DFT results

| Crystal | Symmetry | System | Functional | Remark | Result | experimental value |
|---|---|---|---|---|---|---|
| ScGaN2 | R-3m | - | DFT (PBE) | - | c33 406.4 GPa; c44 74.38 GPa | - |
| CoNi3Si4 | Pm, #6 | under uniaxial strain of +1% in the [010] direction | GFN1-xTB (tight binding) | doubtful: it relaxed to a cell whose proportions differ from the given one's by over 8% | strain energy 0.302 meV atom⁻¹; tension-positive uniaxial stress 0.702 GPa | - |
| Cu2CdSnO4 | P-3m1, #164 | under 5 GPa | r2SCAN meta-GGA | - | computed bandgap 0.00 eV | - |
| Ge2Ga2O5 | P-3m1 | at 1 GPa | GW (G0W0@PBE) | - | computed bandgap 1.02 eV | - |
| ScTaB4 | Pmmm | - | DFT (PBEsol) | - | electronic DOS in a window of about ±0.2 eV centered on the Fermi energy 0.114 states/eV per atom | - |
| BN | Fmm2, #42 | under uniaxial strain of -2% in the [001] direction | rev-vdW-DF2 | - | strain energy 9.755 meV atom⁻¹; tension-positive uniaxial stress -17.36 GPa | - |
| InAlN2 | P-6m2, #187 | under 4 GPa | DFT (PBE) | - | volume 12.7 A^3/atom | - |
| K2NaCl3 | P-3m1 | P-3m1 order with 17% unlike pairs | DFT (PBEsol) | doubtful: it includes the strain energy of another functional's geometry | relative energy vs. the P-3m1 ordering with 33% heteroatomic pairs -0.057 meV atom⁻¹ | - |
| Y2InSn5 | I4/mmm, #139 | - | MACE-MPA-0 (machine-learned potential) | - | volume 26.1 A^3/atom | - |
| TlMnVF6 | P321 | - | r2SCAN meta-GGA | - | max. atomic spin moment ms 4.620 μB | - |
| InBP2 | P3m1, #156 | - | PET-OMAD-S (machine-learned potential) | - | Voigt–Reuss–Hill shear modulus 45.04 GPa; E_VRH 115.7 GPa; c11 125.9 GPa; c12 50.86 GPa; c13 61.02 GPa; c33 243.6 GPa | - |
| Hf2Zr3O10 | R-3m | -2% uniaxial strain along [0001] | LAK | - | reciprocal of the direction-averaged inverse hole effective mass 0.725 mₑ | - |
| Mn3PtO | P-4m2, #115 | under uniaxial strain of +0.8% in the [110] direction | r2SCAN meta-GGA | - | volume 13.5 A^3/atom | - |
| BiSbSe2Br2 | P2_1/m, #11 | - | PBE+D3(BJ) | - | enthalpy of formation -0.60 eV atom⁻¹ | - |
| VPd3 | Pm-3m, #221 | - | MACE-MPA-0 (machine-learned potential) | - | Voigt–Reuss–Hill shear modulus 93.01 GPa; E_VRH 237.5 GPa; c11 261.8 GPa; c12 135.0 GPa; c44 120.3 GPa; isotropic Poisson ratio (VRH) 0.277 | VPd3 (I4/mmm): shear modulus 75.5 GPa (ultrasonic sound velocities at 10 MHz) |
| Al2AsSb | P-4m2, #115 | - | DFT (PBEsol) | doubtful | volume 25.9 A^3/atom | - |
| quartz-type GaPO4 | - | +1.2% equibiaxial strain in (0001) | DFT-LDA | - | strain energy 0.411 meV atom⁻¹; mean in-plane stress (negative in compression) 0.822 GPa | - |
| W3Mn3Pt2 | P-6m2, #187 | +3% equibiaxial strain in (11-20) | DFT (PBE) | - | volume 14.6 A^3/atom | - |
| In3GaBN5 | R3m | - | DFT (PBE) | - | volume 13.2 A^3/atom | - |
| CuHf | Pm-3m, #221 | - | HSE06 hybrid DFT | doubtful | net spin moment 0.33 Bohr magnetons per atom | - |
| ZrGeO4 | P2_1/m, #11 | under 6 GPa | DFT (PBEsol) | - | computed bandgap 3.51 eV | - |
| Ag2Cu2Al | I4mm, #107 | -1.6% equibiaxial strain in (001) | DFT (PBEsol) | - | relative change in the (001) interplanar spacing 2.902 % | - |
| CaMn2Ga2 | I4/mmm, #139 | - | MACE-MPA-0 (machine-learned potential) | - | c44 47.47 GPa; isotropic Poisson ratio (VRH) 0.306 | - |
| InGaAl4N6 | P3m1, #156 | under 5 GPa | PBE0@PBE | - | computed lowest direct bandgap 3.360 eV | - |